Calculated properties

crystal & symmetry & method & calculated bandgap [eV] & experimental value \\
\hline
bismuth telluride Bi$_3$Te$_4$ & R$\bar{3}$m & PBEsol & 0.00 & - \\
lithium gallate & Pna2$_1$ & r2SCAN+rVV10 & 3.94 & band gap = 5.2 eV \\
intermetallic Ba$_2$Rh$_2$Sn & C2/c & r2SCAN & 0.00 & - \\
CdZnSe2 & P-4m2 & HSE06 & 1.77 & CdZnSe2 (alloy, F-43m): band gap = 2.1 eV (experimental value quoted from Adachi's 2009 compilation) \\
magnesium scandium oxide MgSc$_2$O$_4$ & Fd$\bar{3}$m & r2SCAN & 4.45 & - \\
tricalcium aluminate & R$\bar{3}$m & GW (G0W0@r2SCAN) & 5.78 & - \\
bismuth magnesium oxide BiMgO$_3$ & R3 & DD-RSH-CAM with spin-orbit coupling & 2.76 & - \\
sodium oxide & Fm$\bar{3}$m & HSE06 & 3.47 & - \\